Computed values

BaN2 (barium diazenide) [#139] was studied in LDA, where its average DOS within approximately ±0.2 eV of the Fermi level equals 0.546 states/eV per atom and its ⟨vF⟩ equals 5.768 10⁵ m/s. Within r²SCAN+rVV10, ZrFe5 [#216] (under 5 GPa) is found to have an average DOS within approximately ±0.2 eV of the Fermi level of 0.372 states/eV per atom, a spin polarisation in the vicinity of the Fermi level of -33.53 % and a maximum local spin moment of 3.041 μB. CaIr2Al3 [P4/mmm] was studied in r²SCAN+rVV10, where its average DOS within approximately ±0.2 eV of the Fermi level equals 0.236 states/eV per atom. Ge3SiC4 [#6] was studied in SOGGA, where its average DOS within approximately ±0.2 eV of the Fermi level equals 0.195 states/eV per atom. AuSnBi [F-43m] was studied in HSE06, where its average DOS within approximately ±0.2 eV of the Fermi level equals 0.319 states/eV per atom and its ⟨vF⟩ equals 8.001 10⁵ m/s. Within PBEsol, MoPtS2Se2 [#187] is found to have an average DOS within approximately ±0.2 eV of the Fermi level of 0.518 states/eV per atom. ScNbB2 [#38] was studied in r²SCAN+D3(BJ), where its average DOS within approximately ±0.2 eV of the Fermi level equals 0.536 states/eV per atom, its ⟨vF⟩ equals 3.637 10⁵ m/s, its intraband plasma frequency ωp (isotropic average) equals 4.374 eV and its orientation-averaged ρλ product equals 11.57 10⁻¹⁶ Ω m². Within r²SCAN, Cu2Au [#63] is found to have an average DOS within approximately ±0.2 eV of the Fermi level of 0.305 states/eV per atom, an intraband plasma frequency ωp (isotropic average) of 8.002 eV and an orientation-averaged ρλ product of 8.303 10⁻¹⁶ Ω m². MoMn2Al [#225] (ε_biax = -3% in the (001) plane) was studied in rVV10, where its average DOS within approximately ±0.2 eV of the Fermi level equals 0.811 states/eV per atom, its ⟨vF⟩ equals 2.320 10⁵ m/s, its spin polarisation in the vicinity of the Fermi level equals -71.41 %, its maximum local spin moment equals 0.635 μB, its strain energy equals 26.62 meV/atom and its mean in-plane stress σ∥ (positive = tensile) equals -10.86 GPa. Within LDA, hcp indium metal [#194] is found to have an average DOS within approximately ±0.2 eV of the Fermi level of 0.445 states/eV per atom and a ⟨vF⟩ of 14.35 10⁵ m/s. In the lab, unstrained CeScSi (P-1) shows an ordered moment of 1.51 μB (for Ce, 1.5 K, neutron powder diffraction). CeScSi [#139] (ε_biax = -2% in the (001) plane) was studied in r²SCAN+SOC, where its average DOS within approximately ±0.2 eV of the Fermi level equals 1.286 states/eV per atom, its maximum local spin moment equals 1.108 μB and its magnitude of the largest atomic orbital magnetic moment equals 0.223 μB. In4NAs3 [#25] was studied in r²SCAN, where its average DOS within approximately ±0.2 eV of the Fermi level equals 0.030 states/eV per atom. Within mTASK, Ga3AlN3As [#156] ([1-100]–[11-20] shear strain: +2.4%) is found to have an average DOS within approximately ±0.2 eV of the Fermi level of 0.067 states/eV per atom. Y3Ru2Ni [#123] (ε_biax = -1% in the (110) plane) was studied in PBEsol (remark: doubtful), where its average DOS within approximately ±0.2 eV of the Fermi level equals 0.416 states/eV per atom. Dy2CN2O2 [#164] was studied in HSE06, where its average DOS within approximately ±0.2 eV of the Fermi level equals 0.897 states/eV per atom, its spin polarisation in the vicinity of the Fermi level equals -100 % and its maximum local spin moment equals 4.916 μB. hcp elemental iron [#194] (ε_biax = -0.75% in the (11-20) plane) was studied in HSE06, where its average DOS within approximately ±0.2 eV of the Fermi level equals 0.779 states/eV per atom, its ⟨vF⟩ equals 5.453 10⁵ m/s, its strain energy equals 1.800 meV/atom and its mean in-plane stress σ∥ (positive = tensile) equals -5.249 GPa. HfTaIn4 [#123] was studied in WC+SOC, where its average DOS within approximately ±0.2 eV of the Fermi level equals 0.459 states/eV per atom. Within r²SCAN+SOC, CrFe4Pd [#216] is found to have an average DOS within approximately ±0.2 eV of the Fermi level of 0.656 states/eV per atom, a maximum local spin moment of 3.464 μB and a magnitude of the largest atomic orbital magnetic moment of 0.047 μB. V4AuGa [#65] was studied in HSE06, where its average DOS within approximately ±0.2 eV of the Fermi level equals 0.651 states/eV per atom. Within LDA, SrCuSb [#187] (lattice fixed to that of SrPtSb) is found to have an average DOS within approximately ±0.2 eV of the Fermi level of 0.223 states/eV per atom and a ⟨vF⟩ of 3.650 10⁵ m/s. CaCu2Sn [#123] was studied in PBEsol, where its average DOS within approximately ±0.2 eV of the Fermi level equals 0.428 states/eV per atom, its ⟨vF⟩ equals 7.812 10⁵ m/s, its Voigt–Reuss–Hill shear modulus equals 32.51 GPa, its modulus of elasticity (Hill average) equals 84.36 GPa, its elastic stiffness coefficient c11 equals 115.0 GPa and its elastic stiffness coefficient c12 equals 45.54 GPa. TaRhCo [P63/mmc] (+3% biaxial strain in the (0001) plane) was studied in PBEsol, where its average DOS within approximately ±0.2 eV of the Fermi level equals 0.985 states/eV per atom, its strain energy equals 40.87 meV/atom and its mean in-plane stress σ∥ (positive = tensile) equals 15.35 GPa. Within r²SCAN-L, AgTi4 [I4/mmm] (+1.5% shear strain between [100] and [001]) is found to have an average DOS within approximately ±0.2 eV of the Fermi level of 1.297 states/eV per atom, a strain energy of 0.765 meV/atom and a σ_shear of 1.015 GPa. Within BEEF-vdW, Mg3Pd4In2 [#164] is found to have an average DOS within approximately ±0.2 eV of the Fermi level of 0.376 states/eV per atom. Ti3CN2 [#71] was studied in SCAN, where its average DOS within approximately ±0.2 eV of the Fermi level equals 0.349 states/eV per atom. BaCa4Cd [P4/mmm] (+1.5% biaxial strain in the (001) plane) was studied in PBEsol, where its average DOS within approximately ±0.2 eV of the Fermi level equals 1.100 states/eV per atom, its strain energy equals 1.221 meV/atom and its mean in-plane stress σ∥ (positive = tensile) equals 0.392 GPa. Si5C [#119] (under 10 GPa) was studied in mBEEF, where its average DOS within approximately ±0.2 eV of the Fermi level equals 0.043 states/eV per atom. Ru7Rh [#42] was studied in TM, where its average DOS within approximately ±0.2 eV of the Fermi level equals 0.824 states/eV per atom. Within BLYP, Sc2HfPt2 [#164] is found to have an average DOS within approximately ±0.2 eV of the Fermi level of 0.632 states/eV per atom. Within PBEsol+SOC, Sr2Fe2OSe2F2 [I4/mmm] (at 12 GPa) is found to have an average DOS within approximately ±0.2 eV of the Fermi level of 0.600 states/eV per atom, a maximum local spin moment of 2.970 μB and a magnitude of the largest atomic orbital magnetic moment of 0.033 μB. TiRhPdCu [#47] (lattice fixed to that of ZrRhPdCu) was studied in r²SCAN+D3(BJ)-ATM, where its average DOS within approximately ±0.2 eV of the Fermi level equals 0.312 states/eV per atom and its ⟨vF⟩ equals 3.003 10⁵ m/s. Within MS1, Ga3Al2N4Sb [#8] is found to have an average DOS within approximately ±0.2 eV of the Fermi level of 0.147 states/eV per atom.